DFT results

* Mn3ZnF8 (P-42m, No. 111): GGA-PBEsol density 4.598 g/cm³, mean distance to the nearest neighbour 2.056 Å, lattice constant a 5.166 Å, lattice constant c 5.171 Å, mean distance from the Zn site to its 4 nearest neighbours 1.943 Å
* alpha-Al: r²SCAN density 2.825 g/cm³, mean distance to the nearest neighbour 2.820 Å, lattice constant a 3.988 Å, mean distance from the Al site to its 12 nearest neighbours 2.820 Å [experiment: density = 2.702 g/cm³ (cubic), a = 4.049 Å (fcc, 293 K, 99.996% purity)]
* L12 TiPt3 (Pm-3m): GGA-PBEsol density 17.75 g/cm³, mean distance to the nearest neighbour 2.756 Å, lattice constant a 3.898 Å, mean distance from the Ti site to its 12 nearest neighbours 2.756 Å [experiment: a = 3.89 Å (L1_2)]
* KSrZrNbO6 (F-43m, No. 216): r²SCAN density 4.984 g/cm³, mean distance to the nearest neighbour 2.177 Å, lattice constant a 8.154 Å, mean distance from the K site to its 12 nearest neighbours 2.883 Å
* CuBiPI (R3m, No. 160): GGA-PBEsol density 7.144 g/cm³, mean distance to the nearest neighbour 2.696 Å, lattice constant a 4.011 Å, lattice constant c 21.54 Å, mean distance from the Cu site to its 6 nearest neighbours 2.618 Å
* HfCo6Si2Ge4 (P-6m2, No. 187): LDA density 9.289 g/cm³, mean distance to the nearest neighbour 2.379 Å, lattice constant a 4.905 Å, lattice constant c 7.540 Å, mean distance from the Hf site to its 20 nearest neighbours 2.960 Å
* Pb2TiZrO6 (P4mm): GGA-PBEsol density 8.041 g/cm³, mean distance to the nearest neighbour 2.067 Å, lattice constant a 3.994 Å, lattice constant c 8.406 Å, mean distance from the Zr site to its 6 nearest neighbours 2.106 Å
* face-centered cubic Sc: GGA-PBEsol density 3.166 g/cm³, mean distance to the nearest neighbour 3.219 Å, lattice constant a 4.552 Å, mean distance from the Sc site to its 12 nearest neighbours 3.219 Å [experiment: a = 4.541 Å (diffraction); Sc (α, P63/mmc): density = 2.99 g/cm³ (293 K)]
* KBiSn2O6 (Pmm2, No. 25): GGA-PBE density 6.826 g/cm³, mean distance to the nearest neighbour 2.167 Å, lattice constant a 4.118 Å, lattice constant b 8.286 Å, lattice constant c 4.145 Å, mean distance from the Sn site to its 6 nearest neighbours 2.086 Å
* NiW2 (Fm-3m, No. 225): GGA-PBE density 14.70 g/cm³, mean distance to the nearest neighbour 2.501 Å, lattice constant a 5.776 Å, mean distance from the W site to its 4 nearest neighbours 2.501 Å
* Nb2IrCo (P4/mmm, No. 123): GGA-PBE density 12.03 g/cm³, mean distance to the nearest neighbour 2.713 Å, lattice constant a 2.838 Å, lattice constant c 7.489 Å, mean distance from the Ir site to its 14 nearest neighbours 2.952 Å
* Zn3S2Se (Cm, No. 8): r²SCAN density 4.558 g/cm³, mean distance to the nearest neighbour 2.354 Å, lattice constant a 14.36 Å, lattice constant b 3.871 Å, lattice constant c 9.237 Å, β of the conventional cell 105.7 °